DFT results

Formula  Space group  Case  experimental value  Method  Remark  Volume per atom [A^3/atom]
S4Se2Sn2Zr  Cm  -  -  LDA  -  22.8
CdGa2Zr  P4/mmm  -  -  SevenNet-l3i5 (machine-learned potential)  -  18.6
SScSeTl  P-6m2  -  -  r2SCAN+rVV10  -  24.2
KTl2TaO4  Cm  -  -  SevenNet-l3i5 (machine-learned potential)  -  22.9
Ir5Pt  P4/mmm  -  -  LDA  -  13.9
CuRh5  P4/mmm  -  -  PET-OMat-S (machine-learned potential)  -  13.7
MgScNO  P4/mmm  -  -  r²SCAN  -  10.6
Nb3W  Fm-3m  -  -  r2SCAN+SOC  -  17.3
Cd4S3Te  P-4m2  -  -  vdW-DF2  -  30.6
Ge6Pb3Sn7  Pm  -  -  HSE06  -  31.4
Al2IrPt2  P-3m1  -  -  WC  -  15.1
BaMnSO  P21/m  +2% biaxial strain in the (010) plane  -  r2SCAN+rVV10  -  20.5
LaMnNbO6  P312  -  -  r2SCAN+rVV10  -  13.0
Al5Sb3As2  Cm  -  -  HSE06  -  26.6
CsLi2Sb  Pmmn  -  -  PET-OMat-S (machine-learned potential)  -  32.2
Sr3CaPt6Cu2  R3m  -  -  PET-OMat-S (machine-learned potential)  -  19.6
As4Sn3  P-43m  -  -  WC  -  27.0
HfS6SnZr  R3  under an applied pressure of 1 GPa  -  LDA  -  20.8
Be4CdSe6Zn  P1  -  -  PBEsol  -  19.3
C2GeSi  R3m  -  -  PET-OMAD-S+D3(BJ) (machine-learned potential)  -  11.3
BaPb3Te4  Cmmm  -  -  PBEsol  -  35.6
CrB-type SiY  -  -0.8% uniaxial strain parallel to [100]  -  LDA  -  20.6
Ga2Sb2SeTe5  Cm  -  -  rVV10  -  33.6
LaN6Sc5  P-3m1  -  -  PET-MAD-S 1.6 (machine-learned potential)  -  12.3
LaO4V  I4_1/a  relaxed from C2/c  LaO4V (P21/c): volume = 13.91 Å³/atom (diffraction)  PET-OMAD-S (machine-learned potential)  -  13.6
BrH4INa6  C2/m  -  -  r²SCAN  -  20.0
Ga4Al2SbAs5  C2  -  -  HISS  -  19.1
AuNiYZn  R3m  biaxial ε∥ = +0.75%, (0001) plane  -  r2SCAN+SOC  -  18.4
Zr3S2Se4  R3  +2% uniaxial strain along [0001]  -  GFN1-xTB (tight binding)  doubtful: it relaxed to a cell whose proportions differ from the given one's by over 8%  23.8
HSnZr3  Pm-3m  -  -  MACE-MPA-0 (machine-learned potential)  -  17.9
AlAsInP  Pmm2  -1.5% uniaxial strain parallel to [001]  -  PET-MAD-S 1.6 (machine-learned potential)  -  24.1
Sc2Cu2GeSn  P3m1  -  -  rMS-RPBEl  -  17.9